| crystal | space group | functional | volume [Å³ per atom] | experimental value |
|---|---|---|---|---|
| ReIrCs2O8 | I-42m, No. 121 | r2SCAN | 22.0 | - |
| Zn2Mg2KP3 | R-3m, No. 166 | PBEsol | 21.1 | - |
| Nb4CoBe | P4/mbm | r2SCAN | 15.1 | - |
| Rh3Ca2Sb | R-3m, No. 166 | r2SCAN | 19.0 | - |
| LiTe2Cl3 | C2/m, No. 12 | r2SCAN+D4 | 26.9 | - |
| BiTh2AcSb2 | P-3m1, No. 164 | r2SCAN | 35.0 | - |
| AgLaH2 | Cmcm, No. 63 | r2SCAN | 14.9 | - |
| Th3Li2K3P4 | R-3m, No. 166 | r2SCAN+rVV10 | 31.3 | - |
| SnPbRb2O3 | R3m, No. 160 | r2SCAN | 24.0 | - |
| YCd2 | I4/mmm | PBE | 24.6 | YCd2 (P-3m1): volume = 24.09 Å³/atom (diffraction) |
| LiAlF4 | C2221 | r2SCAN | 10.9 | - |
| SnBaS2 | P21/c, No. 14 | r2SCAN+rVV10 | 28.0 | volume = 28.57 Å³/atom (diffraction) |
| cerium disulfide | Fm-3m, No. 225 | r2SCAN | 23.5 | CeS2 (Pnma): volume = 22.42 Å³/atom (diffraction) |
| GaNiTiLi | F-43m, No. 216 | r2SCAN+rVV10 | 12.4 | - |
| ZrTeI | P3m1 | vdW-DF3-opt2 | 30.4 | - |
| ZnMg3Sr | P4/nmm, No. 129 | PBEsol | 25.3 | - |
| NaHS·H2O | C2/m | rev-vdW-DF2 | 15.1 | - |
| SnSr3Te4 | I4/mmm, No. 139 | r2SCAN | 36.5 | - |
| AlLaPbS4 | P21, No. 4 | r2SCAN | 24.6 | - |
| AlLuF6 | P42/n, No. 86 | r2SCAN | 14.5 | - |
| MoCaB4 | P6/mmm, No. 191 | PBEsol | 9.8 | - |
| RuMg2Li | Fm-3m, No. 225 | r2SCAN | 15.9 | - |
| PdK6Te2 | Immm, No. 71 | r2SCAN+rVV10 | 42.4 | - |
| LiBiF4 | P21/c | r2SCAN | 14.0 | LiBiF4 (I41/a): volume = 13.25 Å³/atom (diffraction) |
| Al6Be3Ni2La | P6/mmm, No. 191 | PBE | 15.2 | - |
| Nb2LaSi2C | P4/mmm, No. 123 | r2SCAN+rVV10 | 17.7 | - |
| AlBe4Pt | F-43m, No. 216 | r2SCAN | 9.9 | - |
| Ba3SiS | Pm-3m, No. 221 | r2SCAN+rVV10 | 41.2 | - |
| HgZnGeSe4 | I-4 | r2SCAN+rVV10 | 25.1 | - |
| RbPb(CO3)Cl | P-6m2 | r2SCAN | 20.5 | - |
| B2 potassium fluoride | - | r2SCAN | 16.1 | KF (Fm-3m): volume = 19.11 Å³/atom (diffraction) |
| NiPS | Pmn21, No. 31 | r2SCAN | 14.6 | NiPS (P213): volume = 14.16 Å³/atom (diffraction) |